First-principles data

orthorhombic KAuSe [Cmcm, No. 63] by BEEF-vdW → volume 32.6 Å³ per atom [experiment: volume 29.27 Å³/atom (diffraction)]
MoAlB4 [P6/mmm] by PBEsol → volume 8.5 Å³ per atom
triclinic SeAt [P-1, No. 2] by rVV10 (remark: without LO-TO splitting) → top optical phonon 214 cm⁻¹
orthorhombic Li2SiSSe2 [Imm2, No. 44] by HSE06 (remark: without LO-TO splitting) → top optical phonon 498 cm⁻¹
Cd3SnTe4 [I-42m] by r2SCAN → hole mass (harmonic mean over directions) 0.631 m_e
hexagonal CsAgS [P63/mmc, No. 194] by PBEsol → elastic Debye temperature 208.0 K
monoclinic Sr2LaYAg2Se6 [Cm, No. 8], at the lattice parameters of Sr2YLuAg2Se6 by HSE06 → theoretical band gap 1.32 eV
monoclinic Rb2AuCuSe2 [C2/m, No. 12], at the lattice parameters of Cs2AuCuSe2 by r2SCAN → mean distance to the nearest neighbour 2.779 Å, mean distance from the Rb site to its 9 nearest neighbours 3.789 Å